Calculated properties

[HSE] K3RbCu2Au2Cl4Br8 (P-4m2): volume = 31.0 Å³/atom
[SevenNet-0 (machine-learned potential)] Li2BaMg2Si2 (R-3m): volume = 22.5 Å³/atom [lab value: volume = 22.52 Å³/atom (293 K, diffraction)]